According to GGA-PBEsol, KBaP in F-43m has a volume of 35.7 Å³/atom.

At the PET-MAD-S 1.6 (machine-learned potential) level, In3AlP2As2 in P3m1 shows a volume of 25.7 Å³/atom.

At the GGA-PBEsol level, Ba2TlSbO6 in Fm-3m (-3% biaxial strain in the (001) plane) shows a volume of 14.4 Å³/atom.

According to LDA, CoMoIrRh in Pmmm has a volume of 12.9 Å³/atom.

According to GGA-PBEsol, SnPtO₄ in P2/m has a volume of 11.5 Å³/atom.

According to PET-MAD-S 1.6 (machine-learned potential), Ag3YGa2Se6 in I-4 has a volume of 26.6 Å³/atom.

According to LDA, ordered Cs₀.₅K₀.₅O₄Br₀.₅Cl₀.₅ in R3m has a volume of 16.0 Å³/atom.

According to GGA-PBEsol, CsCaI₃ in Cmcm has a volume of 42.4 Å³/atom.

At the HSE level, Cs₂RbAsF₆ in Fm-3m (-2.4% biaxial strain parallel to (110)) shows a volume of 20.9 Å³/atom.

According to PET-OMat-S (machine-learned potential), V3Pd2Pt in P4/mmm (+1.6% uniaxial strain along [110]) has a volume of 14.3 Å³/atom.

According to HISS, Ta₂W₃Co₄ in P-3m1 has a volume of 14.5 Å³/atom.

According to GGA-PBEsol, BaCa₂CuSi₂O₈ in P-3m1 has a volume of 12.3 Å³/atom.

At the PET-OMAD-S (machine-learned potential) level, Al₂TaC₂ in Immm shows a volume of 11.9 Å³/atom.

According to r²SCAN, SrSn₃Ti₄O₁₂ in Amm2 (at p = 16 GPa) has a volume of 11.4 Å³/atom.

At the CHGNet 0.3.0 (machine-learned potential) level, scheelite GdNbO₄ (+1.2% biaxial strain parallel to (001)) shows a volume of 13.4 Å³/atom.

According to rev-vdW-DF2, GeS in P4/nmm has a volume of 20.3 Å³/atom. As measured, GeS (Pnma) has a volume of 20.54 Å³/atom (diffraction).

According to CHGNet 0.3.0 (machine-learned potential), LuCoGaO4 in Cm has a volume of 12.2 Å³/atom.

According to GGA-PBEsol, In6N2P3As in P3m1 has a volume of 22.3 Å³/atom.

According to SevenNet-l3i5+D3(BJ) (machine-learned potential), TeO₂ in P-42₁m (remark: doubtful: it relaxed to a cell whose proportions differ from the given one's by over 8%) has a volume of 16.3 Å³/atom. As measured, TeO2 (P41212) has a volume of 14.70 Å³/atom (diffraction).

At the GGA-PBEsol level, Hf₄FeZn₃ in P4/mmm (NM calculation) shows a volume of 16.6 Å³/atom.

At the r²SCAN level, ordered TiMo₀.₅W₀.₅PtAl₅ in Fmm2 (at p = 5 GPa) shows a volume of 14.6 Å³/atom.

According to vdW-DF2, GeC in P6₃/mmc (-2.4% [0001] uniaxial strain) has a volume of 18.1 Å³/atom.

At the rigid-ion Morse (force field) level, Mg₂GeO₄ in P-3m1 shows a volume of 11.4 Å³/atom. In experiments on Mg2GeO4 (Fd-3m), the volume is 10.01 Å³/atom (diffraction).

According to HSE, Co₂Au₁₀InSn₃ in Cm (NM calculation) (remark: doubtful: it relaxed to a cell whose proportions differ from the given one's by over 8%) has a volume of 18.0 Å³/atom.

At the LDA level, TaPd in P4/nmm shows a volume of 15.7 Å³/atom.

At the PET-OMAD-S (machine-learned potential) level, LaCuPb in P63mc (-1.5% biaxial strain in the (10-10) plane) shows a volume of 24.0 Å³/atom.

According to WC, LaAgO₃ in Pm-3m has a volume of 13.2 Å³/atom.

At the rev-vdW-DF2 level, TiPtTe₄ in P2/m shows a volume of 26.6 Å³/atom.

According to GGA-PBEsol, Ni7AgIn4 in Imm2 (at 5 GPa) has a volume of 13.7 Å³/atom.

At the GGA-PBEsol level, SiZrTi₂O₈ in P422 shows a volume of 9.5 Å³/atom.

According to GGA-PBEsol, In₃SbAs₂ in Imm2 has a volume of 30.3 Å³/atom.

At the AM05 level, CaGa₂Te₄ in Cccm shows a volume of 31.2 Å³/atom.